Calculated properties

hcp Ag (space group P63/mmc) was studied in HSE, where its calculated electronic band gap equals 0.0 eV. Experiment gives Ag (Fm-3m) a band gap of 0 eV (a metal, no gap).

Within r²SCAN, cubic In6Ga2PtO8 (space group Fm-3m) is found to have a unit cell dimension a of 10.03 Å. In experiments on In6Ga2PtO8 (Fm-3m), a = 10.013 Å (powder, diffraction).

Co_Sn in rock salt SnSe (space group Fm-3m) (12.5% Co-doped) was studied in HSE (remark: doubtful: the moment doesn't fit the electron count, so bands are partly filled on this k-mesh), where its calculated occupied-unoccupied gap equals 0.000 eV, its total spin magnetic moment of the cell equals 2.251 μB and its largest single-site spin moment (m_max) equals 1.947 μB.

Within GGA-PBEsol, orthorhombic Ru2Ni3Pt5Pd2 (space group Imm2) is found to have a mass density of 15.96 g/cm^3, an average distance from each atom to its closest neighbor of 2.637 Å, a unit cell dimension a of 3.751 Å, a b-axis length of 3.792 Å, a c of 22.91 Å and an average distance from Pt to its 12 nearest neighbors of 2.682 Å.

VMoPtNi (space group Pmmm) was studied in vdW-DF, where its DOS within ~0.4 eV of E_F equals 0.895 states/eV per atom.

A neutral Pd vacancy (7-fold site) in Pd3Te4 (space group C2/m) (28-atom cell, Pd-rich) was studied in HSE (remark: doubtful: it includes the strain energy of another functional's geometry), where its E_form equals 1.4 eV.

Within HSE, Rb2CuAuI2Br4 (space group Fmmm) is found to have an average volume per atom of 36 A^3/atom.

trigonal HfZrSe3Te (space group P-3m1) was studied in rev-vdW-DF2, where its DOS within ~0.4 eV of E_F equals 0.245 states/eV per atom.